GeIBr2 [C2/m, no. 12], pressure: 2 GPa
functional: r2SCAN+D3(BJ)
volume: 32.7 Å³ per atom

WNb3S7Te [Pm], at 4.5 GPa
functional: rev-vdW-DF2
volume: 18.6 Å³ per atom

CsRbCu2SbP [P-3m1, no. 164]
functional: SOGGA
volume: 27.9 Å³ per atom

wolframite-type nickel(II) tungstate, -2% (010) biaxial strain
functional: SevenNet-0 (machine-learned potential)
volume: 11.0 Å³ per atom
measured: unstrained NiWO4 (P2/c): volume 10.65 Å³/atom (diffraction)

BSc3N4 [Imm2, no. 44]
functional: revTPSS
volume: 12.5 Å³ per atom

Zn2SnGeAsSb3 [P1, no. 1], pressure: 1 GPa
functional: CHGNet 0.3.0 (machine-learned potential)
volume: 28.3 Å³ per atom

NpCl3 [P63/m]
functional: AM05+U
volume: 25.5 Å³ per atom
measured: volume 25.36 Å³/atom (diffraction)

Co2AgSb4 [R-3m]
functional: LDA
volume: 19.2 Å³ per atom